First-principles data

| formula | symmetry | system | theory | volume [Å³/atom] | measured |
|---|---|---|---|---|---|
| CuAlGeSe$_4$ | I$\bar{4}$, No. 82 | -2% isotropic strain within the (100) plane | PBEsol | 22.2 | - |
| ZrTaNb$_2$N$_4$ | Pmm2, No. 25 | -1% isotropic strain within the (001) plane | r2SCAN | 10.8 | - |
| Pb$_4$S$_3$Se | Cmmm, No. 65 | - | LDA | 25.1 | - |
| Sn2GeSi | P-4m2 | -1% biaxial strain in the (001) plane | PET-OMat-S (machine-learned potential) | 28.7 | - |
| tungsten carbide (WC) | P6$_3$mc, No. 186 | -1% isotropic strain within the (0001) plane | r2SCAN | 12.6 | unstrained WC (P-6m2): volume 10.38 Å³/atom (300 K, diffraction) |
| Cs2TeI6 | Fm-3m | - | PBEsol | 43.5 | - |
| antiperovskite Fe$_3$RhN | Pm$\bar{3}$m, No. 221 | -1% isotropic strain within the (001) plane | MACE-MPA-0 (machine-learned potential) | 11.3 | - |
| AlB2-type molybdenum diboride | - | - | SCAN | 8.7 | volume 8.27 Å³/atom (diffraction) |
| Fe$_2$Ni | I4/mmm, No. 139 | - | MEAM (force field) | 11.6 | - |
| Na2LaYO4 | C2/m | -2% uniaxial strain along [100] | r2SCAN | 14.7 | - |
| rock-salt KCl | Fm-3m | - | PBEsol | 30.7 | volume 30.94 Å³/atom (diffraction) |
| Ni$_5$Ga$_4$Ge | Cmcm, No. 63 | - | PBE | 13.2 | - |